cristobalite-type boron arsenate (I-4), Si at the As position (Si_As) / r2SCAN with HSE06 band edges (remark: further charges may be stable) / number of singly occupied orbitals in the 0 charge state: 1 / number of singly occupied orbitals in the -1 charge state: 0.00
rhombohedral CsPrS2 (R-3m), Ba at the Cs position (Ba_Cs) / HSE06 (remark: further charges may be stable; 4f levels left out) / (1+/0) donor level above the valence band: 2.96 eV / donor ionization energy (1+/0): 0.04 eV
thoreaulite (SnTa2O6) / r2SCAN / average volume per atom: 13.0 A^3/atom; vs observed: SnTa2O6 (Cc): volume = 12.85 Å³/atom (diffraction)
cubic KY3F10 (Fm-3m), O at the F position (O_F), Wyckoff site 32f, x = 0.39, y = 0.39, z = 0.39 / r2SCAN with HSE06 band edges / luminescence band width at 300 K for capture of an electron by the defect with charge 0: 0.80 eV